Formula  Space group  System  measured  Method  Remark  Computed band gap [eV]
tetragonal HfTiO4  I-4m2  sheared by +2.25% between the [110] and [001] axes  HfTiO4 (orthorhombic, Pbcn): optical gap = 3.42 eV (film, annealed, indirect allowed transition, XPS Hf:Ti 0.38:0.62, optical absorption)  GW (G₀W₀@PBE)  doubtful: the cells may differ in a second way, such as a distortion that only some of them made, so their differences needn't come from the stated change  4.29
monoclinic In4BP5  Cm  ε_biax = +2% in the (001) plane, all other strains zero  -  PBE  -  0.31
tetragonal Pb4SSe3  I4/mmm  -  -  r2SCAN  doubtful: the cells may differ in a second way, such as a distortion that only some of them made, so their differences needn't come from the stated change  0.59
In2ClI  Amm2  -  -  LDA  -  0.97
orthorhombic WMoSe4  Pmmn  -  Mo0.5W0.5Se2 (monolayer, P63/mmc): optical gap = 1.65 eV (monolayer, 12 K, photoluminescence)  PBE0  -  1.98
trigonal Ga5Al3Se8  P3m1  biaxial ε_∥ = -2%, (0001) plane  -  HSE06@PBE  -  1.89
hexagonal La5Sn3  P6_3/mcm  constrained to the La5Pb3 lattice  -  r2SCAN  -  0.00
cubic perovskite CsCdF3  Pm-3m  ε_biax = +2% in the (001) plane, all other strains zero  -  HSE06@PBE  -  5.13
NaBiSe2  P4/mmm  -  -  rSCAN  -  0.00
monoclinic SnSi4Ge5  Cm  uniaxial [001] strain of -2%  -  HSE06@PBE  -  0.81
tetragonal HfGeSi2O8  I-4m2  -  -  HSE06@PBE  -  3.27
trigonal ScAlN2  P3m1  -  -  GW (G₀W₀@PBE)  -  3.92
orthorhombic HfTi2SiO8  Pmmm  at a pressure of 5 GPa  -  PBEsol  -  1.31
fluorite TiO2  -  -  TiO2 (TiO2(B)): band gap = 3.0 eV (n-type)  PBE  -  1.15
β-tridymite SiO2  P6_3/mmc  -  SiO2 (amorphous, fused silica): band gap = 9.0 eV (298 K)  HSE06@PBE  -  7.13
tetragonal Mn2GaAl2Ge  P4mm  biaxial ε_∥ = +0.8%, (001) plane  -  PBE  -  0.00
HfMoS4  -  two-dimensional structure, biaxial in-plane strain ε = +0.75%  -  LDA (VWN)  -  0.00
hexagonal ScGaO3  P6_3/mmc  uniaxial [0001] strain of +2%  -  B3LYP  -  4.93
cubic Tl3PBr6  Fm-3m  at a pressure of 1 GPa  -  PBE  -  0.34
rhombohedral Al2O3  R3m  biaxial ε_∥ = +1.5%, (0001) plane  unstrained Al2O3 (phase not stated): band gap = 8.8 eV (direct)  r2SCAN  -  4.77
CuAu-ordered GaInSb2  P-4m2  at a pressure of 1.5 GPa  Ga0.5In0.5Sb (alloy, F-43m) at ambient pressure: band gap = 0.34 eV  HSE06  -  0.51
A-type Lu2O3  P-3m1  -  Lu2O3 (cubic, Ia-3): band gap = 5.8 eV  GW (G₀W₀@PBE)  doubtful  4.25
tetragonal Li4AgBr5  I4/mmm  at a pressure of 1 GPa  -  B3LYP  -  3.35
rhombohedral LaYAl2O6  R32  -  -  HSE06  -  6.28